Computed values

[hybrid DFT (HSE06)] Cu3TaSe2S2 [Cmm2, #35]: computed energy gap = 2.66 eV
[r2SCAN, from the optical spectrum] La3AlO [Pm-3m]: ħω_p (Drude) = 3.86 eV
[DFT (r2SCAN)] SrAuGa [Pnma, #62], (201) surface (remark: perhaps lowered by a distortion): surface energy = 0.78 J/m2
[phonons at Γ and the response to a field (r2SCAN)] Zn2GeS4 [I-4, #82], temperature: 300, bands: hse06, carriers: electrons, doping: 19: static dielectric constant εs (AMSET input) = 8.8, effective polar optical phonon energy = 36 meV
[r2SCANh] InAl2P3 [Cc]: optical permittivity ε_opt = 7.70, min ω_opt(Γ) = 74 cm-1, maximum phonon frequency ω_max at Γ (with NAC) = 485 cm-1
[DFT (r2SCAN)] hexagonal MnPtGa: largest atomic magnetic moment = 4.03 Bohr magnetons, magnetic polarization J = 1.05 T, Fermi-level spin polarization magnitude = 2 % [experimental value: net moment 1.1 μB/atom (saturated by a field of about 0.5 T along c, from 2 to 50 K, by magnetometry, on a single crystal)]
[Meep, on r2SCAN with the gap of HSE06] CrTiTaO6 [P42nm]: wire-grid polarizer extinction ratio at 365 nm = 0.3 dB, pass-axis transmittance of the wire grid at 365 nm = 96 %
[r2SCAN+rVV10] Ti3Sn [Pm-3m, #221]: largest atomic magnetic moment = 1.05 Bohr magnetons, magnetic polarization J = 0.63 T, Fermi-level spin polarization magnitude = 53 %, energy change from FM to the most stable non-FM ordering = 12 meV per magnetic atom
[r2SCAN+D4] GeAs2Te4 [R-3m, #166]: formation energy = 0.01 eV per atom
[r2SCANh] strontium pyroniobate (Sr2Nb2O7) [Cmcm, #63]: computed energy gap = 3.67 eV [experimental value: Sr2Nb2O7 (layered perovskite, Cmc21): band gap 3.9 eV]
[DFT (r2SCAN)] CoNiGa2 [P4/mmm, #123]: bulk modulus B = 179 GPa
[hybrid DFT (HSE06)] Zn4In2O7 [P63/mmc]: computed energy gap = 2.27 eV
[HSEsol] NdZnSbO [P4/nmm, #129]: optical permittivity ε_opt = 9.95, min ω_opt(Γ) = 57 cm-1, maximum phonon frequency ω_max at Γ (with NAC) = 521 cm-1
[PBEsol+DMFT at 600 K with no U on the anions] BiMg2FeO6 [R3], double counting: following, bands: pbesol, kelvin: 600, wavelength: 633: energy gap of the paramagnetic state in the DFT+DMFT calculation of optical properties = 0.6 eV, reflectivity at 633 nm (DMFT) = 16 %, absorption coefficient at a wavelength of 633 nm from dynamical mean-field theory = 2.1 per μm, photon energy at which an insulator's DMFT absorption coefficient reaches 5 μm⁻¹ = 2.2 eV, fraction of incident solar energy absorbed by the 200 nm insulating layer in DMFT = 48 %
[DFT (r2SCAN)] Tl2Ag2SnTe4 [Fmm2, #42]: G = 11 GPa, Young modulus = 29 GPa
[DFT (r2SCAN)] InAlO3 [P63/mmc, #194]: aa component of the lattice thermal conductivity tensor at room temperature (BTE with r2SCAN force constants) = 30.20 W/m·K, phonon thermal conductivity along b at room temperature from r²SCAN Boltzmann transport calculations = 30.20 W/m·K, lattice thermal conductivity κL in the c direction at room temperature from the phonon BTE with the r2SCAN functional = 26.32 W/m·K, mean free path above which phonons carry half of the heat at room temperature (Boltzmann transport, r²SCAN) = 102.3 nm, mean κ_lat at room temperature with no phonon–isotope scattering (r2SCAN phonon BTE) = 28.96 W/m·K, Γ_4ph/Γ_total of heat-carrying phonons at room temperature (r2SCAN, BTE) = 3.0 %